Computed values

Experimentally, Cd (P63/mmc) has a bulk modulus of 47 GPa. Within r2SCAN+rVV10, hcp Cd is found to have a bulk modulus of 55 GPa.
Experiment gives YbCd6 (I23) a = 15.638 Å (diffraction). YbCd6 (I23) was studied in HSE06 hybrid DFT, where its lattice constant a equals 15.797 Å.
In the lab, Li2ZnSnSe4 (Pc) shows a band gap of 1.87 eV (monoclinic). Li2ZnSnSe4 (Pc) (on the r2SCAN structure) was studied in r2SCAN with independent particles and HSE06's gap, where absorption reaches 1 per μm, where its calculated optical gap equals 2.63 eV.
In the lab, PbTe (Fm-3m) shows a refractive index of 5.64 (infrared). rocksalt PbTe was studied in r2SCAN meta-GGA (remark: of the electrons alone, at long wavelengths), where its refractive index equals 4.77 and its birefringence equals 0.000.